Calculated properties

| Crystal | Symmetry | System | lab value | Theory | Remark | Result |
|---|---|---|---|---|---|---|
| Ni5Cu | P-6m2 | +1.5% biaxial strain in the (0001) plane, other dimensions held | - | DFT (PBEsol) | - | DOS near EF (about ±0.2 eV) 1.774 states/eV per atom; spin polarization ratio near the Fermi energy -78.83 %; maximum spin magnetic moment on a single atom 0.655 Bohr magnetons; magnetocrystalline anisotropy energy E_MCA (positive favors an easy axis) -0.012 meV/atom; MAE per unit volume (positive for easy-axis anisotropy) -0.177 MJ/m³; orbital magnetic moment μL of the most magnetic species 0.048 Bohr magnetons |
| CaFe2Si2 | I4/mmm | under uniaxial strain of -3% in the [001] direction, other dimensions fixed | - | DFT (PBEsol) | - | net magnetic moment μ 0.20 Bohr magnetons per atom |
| half-Heusler YNiSb | - | - | - | r2SCANh | - | theoretical band-gap energy 0.69 eV |
| CdZnSSe | R3m | - | - | DFT (PBEsol) | - | orientationally averaged effective hole mass (harmonic average) 0.275 m_0 |
| Pb2ZrSnO6 | P4mm | - | - | r2SCAN meta-GGA | - | formation energy -2.23 eV atom⁻¹ |
| Ta2Co3Al | Cmmm | - | - | r2SCAN meta-GGA | - | DOS near EF (about ±0.2 eV) 0.866 states/eV per atom |
| La2P4O8BrCl | I4/mmm | - | - | DFT (PBEsol) | - | DOS near EF (about ±0.4 eV) 0.080 states/eV per atom |
| FrCs2Ag3Sb2 | R-3m | - | - | PET-MAD-S 1.6 (machine-learned potential) | without LO-TO splitting | highest phonon wavenumber at q = 0 (without LO–TO splitting) 191 cm^-1 |
| Cu2Te3 | R-3m | - | - | HSEsol | - | theoretical band-gap energy 0.00 eV |
| Hf3CN2 | C2/m | - | - | r2SCAN meta-GGA | - | lattice constant a 16.71 Å; b lattice parameter 3.224 Å; c lattice constant 5.586 Å; theoretical density 13.47 g/cm3; nearest-neighbor distance averaged over all atoms 2.257 Å |
| SrLaAsSe | C2 | - | - | TPSSh | - | theoretical band-gap energy 0.73 eV |
| Y3InS6 | Cmc21 | -2.25% uniaxial strain along [100], other dimensions held | - | HSE06 hybrid DFT | - | nearest-neighbor distance averaged over all atoms 2.561 Å; minimum distance from S to its nearest neighbors 2.415 Å; first-shell S bond distance (max.) 2.901 Å |
| MgPb2Zn3Te6 | P3m1 | - | - | DFT (PBEsol) | - | electron effective mass m* 0.43 m_0 |
| ThBi | P63/mmc | - | - | SOGGA11 | - | VRH shear modulus G 27.51 GPa; isotropic Young's modulus in the Voigt–Reuss–Hill (VRH) scheme 73.01 GPa; energy relative to the CsCl-type phase 23.43 meV/atom; Poisson's ratio νH in the Hill approximation 0.327; speed of sound (longitudinal, polycrystalline) 3.142 km s⁻¹; S-wave velocity of the polycrystalline material 1.594 km s⁻¹ |
| NaLiZnS2 | P3m1 | - | - | r2SCAN meta-GGA | - | volume per atom 18.1 Å^3/atom |
| MnIrZn4 | C2/m | - | - | HSE06 hybrid DFT | - | DOS near EF (about ±0.4 eV) 0.168 states/eV per atom; maximum spin magnetic moment on a single atom 4.301 Bohr magnetons |
| Au2Ag3NiIn2 | Amm2 | - | - | HSE06 hybrid DFT | doubtful: it includes the strain energy of another functional's geometry | formation energy -0.06 eV atom⁻¹ |
| Fe3GaGe2 | P6/mmm | - | - | PET-OMat-S (machine-learned potential) | - | volume per atom 14.5 Å^3/atom |
| Zn2Sb2O7 | C2/m | - | - | r2SCAN meta-GGA | - | average distance from the Sb site to its 4 nearest neighbors 1.910 Å |
| ordered PtSe0.5S0.5 | P4/mmm | - | - | HSE06 hybrid DFT | doubtful: it includes the strain energy of another functional's geometry | formation energy -0.03 eV atom⁻¹ |
| Co3AsO8 | R-3m | under an applied pressure of 20 GPa | - | r2SCAN meta-GGA | - | DOS near EF (about ±0.4 eV) 0.448 states/eV per atom; spin polarization ratio near the Fermi energy -92.20 %; maximum spin magnetic moment on a single atom 0.527 Bohr magnetons |
| Li3BiSe4 | I-42m | - | - | DFT-LDA | - | volume per atom 24.3 Å^3/atom |
| Hf5Co4Ge | P4/mmm | - | - | DFT (PBEsol) | - | DOS near EF (about ±0.2 eV) 0.902 states/eV per atom; spin polarization ratio near the Fermi energy -11.23 % |
| Ru3Mo3Ni2 | P4mm | - | - | HSE06 hybrid DFT | - | lowest zone-centre optic mode frequency (negative when imaginary) 123.0 cm^-1 |
| Ba2BiBr | R-3m | - | - | DFT (PBEsol) | - | orientationally averaged effective hole mass (harmonic average) 0.406 m_0; VRH shear modulus G 12.45 GPa; isotropic Young's modulus in the Voigt–Reuss–Hill (VRH) scheme 31.39 GPa; elastic modulus C11 43.94 GPa; elastic modulus C12 15.57 GPa |
| Mg2CuGaSe4 | I-4 | - | - | DFT (PBEsol) | - | optical transition energy (median) 4.951 eV; orientationally averaged effective hole mass (harmonic average) 0.419 m_0 |
| CaSnTe2 | P4/mmm | - | - | DFT (PBEsol) | - | volume per atom 31.4 Å^3/atom |
| V6GePb | Pm-3 | at 6 GPa | - | r2SCAN meta-GGA | - | reflectance R at λ = 589 nm 59.92 %; refractive index at 193 nm 1.933; 193 nm extinction coefficient 2.054 |
| Cr3GaTiSe8 | R3m | spin-parallel state | - | DFT (PBEsol) | - | net magnetic moment μ 0.69 Bohr magnetons per atom |
| Cd3Mg2Se4Te | R3m | - | - | r2SCAN meta-GGA | - | theoretical density 4.731 g/cm3; nearest-neighbor distance averaged over all atoms 2.645 Å; lattice constant a 4.348 Å; c lattice constant 53.34 Å; average distance from the Mg site to its 4 nearest neighbors 2.638 Å |
| Hf4SnS4Se6 | P3m1 | +3% uniaxial strain along [1-100] | - | r2SCAN+rVV10 | - | lattice constant a 3.793 Å; c lattice constant 30.27 Å; theoretical density 6.431 g/cm3; nearest-neighbor distance averaged over all atoms 2.616 Å; minimum distance from Hf to its nearest neighbors 2.547 Å; first-shell Hf bond distance (max.) 2.703 Å |
| Fe3Sn | P6_3/mmc | (10-10) biaxial strain, ε = +0.5% | unstrained Fe3Sn (P63/mmc): ordered moment = 2.2 μB (for Fe, saturation magnetisation) | TM | - | DOS near EF (about ±0.2 eV) 0.596 states/eV per atom; spin polarization ratio near the Fermi energy -1.59 %; maximum spin magnetic moment on a single atom 2.312 Bohr magnetons |